DFT results

With r²SCAN+rVV10, we obtain for Tl2Ge2Te3 (space group R-3m) a net magnetic moment μ of 0.0 μB/atom. With r²SCAN, we obtain for GaCo2Nb2Sb (space group P-4m2) a net magnetic moment μ of 0.0 μB/atom. With r²SCAN, we obtain for LuAlO3 (space group R3c) a V/N of 10 Å^3/atom. With r²SCAN, we obtain for TaAlO4 (space group P2/c) (temperature: 300) a τ_4ph⁻¹/τ_tot⁻¹ for heat-carrying modes (r2SCAN-BTE, T = 300 K) of 3 % and a r2SCAN BTE mean free path Λ50 at 50% thermal conductivity accumulation at 300 K of 48.8 nm. Calculations on AuBaSi (space group P-6m2) with PBEsol yield a density ρ of 7.64 g/cm3 and a density of states at the Fermi level of 0.71 per eV per atom. Calculations on Tl2BeF4 (space group P3) with vdW-DF-cx yield an E_f of -2.4 eV atom⁻¹. With the Bethe-Salpeter equation (on r²SCAN's bands), we obtain for GaMgCl3 (space group Pm-3m) (gap: G0W0) a S1 exciton binding energy (BSE) of 0.515 eV, a splitting between the lowest singlet and the lowest bright exciton of 0.000 meV, an energy difference ΔE between the first non-dark singlet state and the lowest singlet state of 0.000 meV, a total oscillator strength of the first bright excitonic transition of 15.16 per nm³ and a lowest bright exciton oscillator strength for optimally polarised light of 15.2 per nm³. Calculations on Pb2SrS3 (space group P-3m1) with r²SCAN yield a largest principal effective mass of holes of 0.49 m_0, an energy separation to the next band at the valence band maximum of 1.26 eV, a smallest splitting between the lowest and next conduction bands near the conduction band minimum of 1.32 eV, a smallest energy separation to the next band among states near the valence band maximum of 1.03 eV, an abs(Ec↑ − Ec↓) of 0.00 eV and an energy separation between the VBM and the opposite-spin valence band edge of 0.00 eV. Calculations on BiTeBr (space group P3m1) with r²SCAN+rVV10 yield a density ρ of 6.57 g/cm3 and a crystal binding energy relative to isolated atoms of 2.73 eV atom⁻¹. Experiment gives it a density of 6.65 g/cm³. With PBEsol, we obtain for Ti4La4SrO15 (space group P-3c1) a calculated lowest direct bandgap of 2.77 eV. In experiments on it, the band gap is 3.82 eV (powder, diffuse reflectance onset). With r²SCAN+rVV10, we obtain for Hg2BaNaF5 (space group I4/mcm) a calculated band gap of 1.7 eV. Calculations on HgMo2Ti2 (space group I4/mmm) with LDA yield a net magnetic moment μ of 0.0 μB/atom.